Simulation summary

[HSE06] NiNbTe (P3m1, No. 156): DOS near EF (about ±0.2 eV) = 0.637 states/eV per atom, ⟨vF⟩ = 3.778 10⁵ m/s
[PBEsol] In6Al2P5As3 (Cm, No. 8): electron band mass = 0.06 m0
[r2SCAN] Zr2RuAl3 (R-3m): intrinsic resistivity at 300 K = 46.5 μΩ cm
[PBEsol] K2GeSnBi2 (P3m1, No. 156): stiffness matrix element C44 = 12.35 GPa, polycrystalline Poisson's ratio ν (Hill average) = 0.267, longitudinal acoustic velocity (polycrystalline average) = 2.709 km s⁻¹, S-wave velocity of the polycrystalline material = 1.529 km s⁻¹, Debye temperature from elastic constants = 153.9 K
[PBEsol] SrAgGa (Imm2, No. 44): calculated band gap Eg = 0.00 eV
[LDA] La3ScS4 (Cmmm, No. 65), constrained to the La3YS4 lattice: DOS near EF (about ±0.2 eV) = 0.608 states/eV per atom
[PBEsol] NbWC (P3m1, No. 156): DOS near EF (about ±0.2 eV) = 0.356 states/eV per atom, ⟨vF⟩ = 6.372 10⁵ m/s, Hill-averaged shear modulus GH = 162.6 GPa, polycrystalline Young's modulus (Hill) = 409.1 GPa, stiffness matrix element C11 = 519.5 GPa, stiffness matrix element C12 = 135.6 GPa
[r2SCAN] Ru2Pt (C2/c, No. 15) (remark: doubtful): unscreened plasma energy averaged over polarisation directions = 4.882 eV, ρ0λ averaged over transport directions = 8.152 10⁻¹⁶ Ω m²
[PBEsol] CsNaZn2P2 (P4mm, No. 99): bulk modulus = 25 GPa
[BEEF-vdW] YCo2Ge2 (I4/mmm, No. 139), ε_biax = +1.5% in the (001) plane: DOS near EF (about ±0.2 eV) = 0.839 states/eV per atom, E(ε) − E(0) = 4.014 meV/atom, average in-plane stress (σxx + σyy)/2 (tensile > 0) = 2.587 GPa
[r2SCAN] PdTe2 (P-3m1, No. 164), under uniaxial strain of -1.5% in the [0001] direction: V/N = 24.9 Å3/atom [lab value: unstrained PdTe2 (P-3m1): volume 23.90 Å³/atom (113 K, diffraction)]
[PET-OMat-S (machine-learned potential)] GaB3As2PSb (Cm) (remark: without LO-TO splitting): ω_max(Γ) = 639 cm^-1
[RPA@r²SCAN] TiLiB (Cmcm, No. 63): formation energy per atom = -0.33 eV per atom
[SG4] Nb5Ag (Cmmm), +3% uniaxial strain along [100]: V/N = 17.5 Å3/atom
[LDA+U] NaMgVO4 (Cmcm): calculated band gap Eg = 3.85 eV
[rMS-RPBEl] Ta2WTi (Fm-3m): DOS near EF (about ±0.2 eV) = 1.441 states/eV per atom, ⟨vF⟩ = 4.653 10⁵ m/s
[MACE-MPA-0+D3(BJ) (machine-learned potential)] CaH2CdO2Cl2 (P3m1, No. 156): lowest optical phonon frequency at Γ (imaginary shown as negative) = 36.38 cm^-1
[r2SCAN] KAuP2 (Cm): formation energy per atom = -0.40 eV per atom
[LDA] B2Al4P5As (P3m1, No. 156): electron band mass = 0.39 m0
[HSE06] GaSn2 (C2/m, No. 12): DOS near EF (about ±0.2 eV) = 0.431 states/eV per atom, ⟨vF⟩ = 12.04 10⁵ m/s
[r²SCAN+SOC] ZrPt5Sb (P4/mmm, No. 123): V/N = 17.7 Å3/atom
[r²SCAN+rVV10] Sr3Hf2PbO9 (P-3m1): orientationally averaged effective hole mass (harmonic average) = 1.250 m0
[r²SCAN+rVV10] PbSTe (P63mc) (remark: without LO-TO splitting): ω_max(Γ) = 200 cm^-1
[r²SCAN+rVV10] Ba8Si3GeO16 (Pm, No. 6): electron band mass = 0.62 m0